Formula, Space group, Case, Functional, Result, measured
Mn5FeO8, R-3, -, r²SCAN, net moment 0.50 μB per atom, -
LaNiGa, P21/c, -, r²SCAN, volume 20.8 Å³ per atom, volume = 20.64 Å³/atom (diffraction)
cadmium pyrosulfate (CdS2O7), P21/c, -, r²SCAN, energy of formation -1.40 eV per atom, -
Na2CaHfH8, I-4, -, HSE, calculated least direct gap 4.11 eV, -
TiTa3C4, Pm-3m, -, r²SCAN, density 12.17 g/cm³; cohesive energy 8.19 eV/atom; states at Fermi level 0.29 per eV per atom, -
LiFeI4, P-42c, -, HSE, calculated least direct gap 2.30 eV, -
Bi3Al2Te3I2Br7, Cm, -, rev-vdW-DF2, energy of formation -0.70 eV per atom, -
HgTa3S6, Cmcm, -, r²SCAN, density 7.08 g/cm³; energy above competing phases 14 meV/atom; cohesive energy 5.27 eV/atom; states at Fermi level 0.33 per eV per atom, -
LiTl2Br3, Cmcm, -, r²SCAN+rVV10, volume 29.7 Å³ per atom, -
Mn4Fe3S8, I-4m2, -, r²SCAN+rVV10, volume 20.4 Å³ per atom, -
K3Ca2Y3Se8, Pm, -, HSE, calculated least direct gap 2.12 eV, -
lanthanum tungsten nitride (LaWN3), Pna21, -, r²SCANh, energy of formation -1.20 eV per atom, -
TiBeSi, P-6m2, -, r²SCAN, bulk modulus 141 GPa, -
Pb2HfO4, Aea2, -, r²SCAN+rVV10, density 9.99 g/cm³; energy above competing phases 94 meV/atom; cohesive energy 5.76 eV/atom, -
Cs2Se2, P-62m, -, r²SCAN+rVV10, net moment 0.00 μB per atom, -
NaSbSe2, Fdd2, -, r²SCAN, energy of formation -0.75 eV per atom, -
SrCa3N6, Cm, -, r²SCAN, calculated band gap 0.00 eV, -
Ti(PO4)F, C2/c, -, r²SCAN+rVV10, bulk modulus 79 GPa, -
Ba3Y4O9, R-3c, -, r²SCAN, volume 17.0 Å³ per atom, -
CrWOF4, P-1, -, r²SCAN+U, largest atomic moment 2.37 μB; magnetisation 0.00 T; lead of parallel spins over the best other order -173 meV per magnetic atom, -
LuIrTeO6, P312, -, HSE, calculated band gap 2.97 eV, -
Li15Y3Cu2, P4/mmm, -, r²SCAN, density 1.93 g/cm³; energy above competing phases 17 meV/atom; cohesive energy 2.22 eV/atom; states at Fermi level 0.52 per eV per atom, -
V2WCl7, C2/m, -, r²SCAN+U+rVV10, energy of formation -1.32 eV per atom, -
Tl3MoCl5, C2, -, r²SCAN, largest atomic moment 0.85 μB; magnetisation 0.00 T; lead of parallel spins over the best other order -50 meV per magnetic atom, -
Th6Pb2C, I4/mmm, -, r²SCAN+rVV10, shear modulus 24 GPa; Young's modulus 65 GPa, -
manganese fluosilicate (MnSiF6), R-3, "double counting: following, kelvin: 600", PBEsol+DMFT at 600 K, "magnetic ions' share of the states at the poorer edge of the gap by DMFT, taken as 0 if there is no gap or a wide band sets it 0.0 %; mean lasting moment of the Mn atoms by DMFT 4.9 μB", -
Tl2MnF6, P4/nmm, -, HSE, energy of formation -2.22 eV per atom, -
Rb2TcOF4, P4/mmm, -, r²SCAN, energy of formation -2.66 eV per atom, -
RbOH·2H2O, P4mm, -, "r²SCAN+rVV10, harmonic", "lowest optical phonon at Γ (negative if imaginary) by r2SCAN 89 cm⁻¹; highest phonon at Γ without the LO shift by r2SCAN 3799 cm⁻¹; lowest phonon among the waves that double the cell (negative if imaginary) by r2SCAN 47 cm⁻¹; most imaginary phonon (negative, or 0 if there is none) by r2SCAN 0 cm⁻¹; top of the phonon spectrum by r2SCAN 3801 cm⁻¹; mean phonon frequency by r2SCAN 1048 cm⁻¹", -
γ-LiFeO2, I41/amd, -, PBE+U, largest atomic moment 3.86 μB; magnetisation 0.00 T; lead of parallel spins over the best other order -226 meV per magnetic atom, "ordered moment = 4.5 μB (tetragonal, for Fe, 77 K)"
CaBe2N2, Pnma, -, r²SCAN, calculated band gap 2.94 eV, -
YbSbO4, P2/c, -, r²SCAN, net moment 0.00 μB per atom, -